Computed values

We ran PBE on Fe2PtNi9 (P4/mmm) ((001) in-plane biaxial strain of +2%) and found that its net moment is 0.94 μB/atom. We ran PBEsol on CoNi4Si10 (I4/mmm) and found that its density of states within about 0.4 eV of the Fermi level is 0.234 states/eV per atom. When TiGeO4 (Cmmm) is calculated with PBEsol, the longest distance from O to its first shell of neighbours is 1.987 Å. When Sn3SiGe4 (Cm) ((001) in-plane biaxial strain of +0.5%) is calculated with PBE, the lattice constant a is 15.84 Å, the lattice constant b is 4.315 Å, the lattice constant c is 7.399 Å, the density is 4.997 g/cm³, the mean distance to the nearest neighbour is 2.549 Å and the shortest distance from Sn to its first shell of neighbours is 2.613 Å. When Ag3Sb (P-6m2) (+1% biaxial strain in the (0001) plane) is calculated with PET-MAD-S 1.6 (machine-learned potential), the energy relative to the unstrained cell is 1.259 meV/atom and the mean in-plane stress, positive in tension is 0.981 GPa. We ran PBEsol on RhCo7 (C2/m) (+1% [001] uniaxial strain) and found that its net moment is 1.54 μB/atom. We ran HSE06 on a 2D form of CuO (constrained to the SnO lattice) (remark: doubtful: this k-mesh is coarse for a metal) and found that its work function is 4.85 eV. We ran PBEsol on MoW2O9 (Cmmm) (-1.5% [001] uniaxial strain) and found that its computed smallest direct gap is 0.980 eV. We ran PBEsol on rutile PtO2 and found that its lattice constant a is 4.520 Å, its lattice constant c is 3.201 Å, its density is 11.53 g/cm³ and its mean distance to the nearest neighbour is 1.979 Å. In experiments on it, a = 4.485, c = 3.13 Å (powder). In experiments on PtO2 (phase not stated), the density is 10200 kg/m³ (298 K). We ran PBEsol+SOC on rock-salt HgS (Fm-3m) and found that its density of states within about 0.2 eV of the Fermi level is 0.452 states/eV per atom and its mean Fermi velocity is 5.742 10⁵ m/s. We ran PBE on Hg4MgSeTe4 (I-4) (-1.5% [110] uniaxial strain) and found that its lattice constant c is 6.598 Å, its density is 6.744 g/cm³, its mean distance to the nearest neighbour is 2.772 Å, its shortest distance from Mg to its first shell of neighbours is 2.809 Å, its longest distance from Mg to its first shell of neighbours is 2.813 Å and its mean transverse strain is 0.566 %. We ran PBEsol on Mn5C2 (C2/c) ((001) in-plane biaxial strain of -3%) and found that its lattice constant a is 11.10 Å, its lattice constant b is 4.304 Å, its lattice constant c is 5.033 Å, its density is 8.320 g/cm³, its mean distance to the nearest neighbour is 1.949 Å and its shortest distance from C to its first shell of neighbours is 1.937 Å. When Mn5C2 (C2/c) is measured, a = 11.672, b = 4.586, c = 5.097 Å (298 K, neutron powder diffraction, on the paper's own axes). When unstrained Mn5C2 (C2/c) is measured, the density is 7.36 g/cm³ (X-ray).